Simulation summary

Compound & Space group & System & Theory & Remark & Result & expt. \\
\hline
Pb5HgS6 & C2/m & +0.8% biaxial strain in the (001) plane & GGA-PBEsol & - & average volume per atom 24.9 A^3/atom & - \\
Co3NiCu2 & P4mm & +0.5% (001) biaxial strain & r²SCAN & - & D(E) averaged from about 0.2 eV below to about 0.2 eV above EF 0.650 states/eV per atom; spin polarization near EF -58.26 %; maximum local spin moment 1.934 μ_B; strain energy Es 0.392 meV atom⁻¹; average in-plane stress (tensile positive) 1.234 GPa & - \\
CaLi4As2 & C2/m & with the lattice vectors of CaLi4P2 & LMBJ & - & direction-averaged hole mass mh (harmonic mean) 0.421 m_e & - \\
GdKS2 & R-3m & - & HSE & doubtful: it includes the strain energy of another functional's geometry & formation energy per atom -2.02 eV per atom & - \\
BaPbI & R-3m & - & vdW-DF-cx & - & formation energy per atom -1.37 eV per atom & - \\
In2Al2BP5 & Cm & - & PET-MAD-S 1.6 (machine-learned potential) & - & bulk modulus B0 84 GPa & - \\
bcc In & - & - & HSE & - & average volume per atom 27.0 A^3/atom & In (I4/mmm): volume 25.49 Å³/atom (diffraction) \\
SnBiSbTe4 & P21/m & - & r2SCAN+rVV10 & - & electron band mass 0.14 m_e & - \\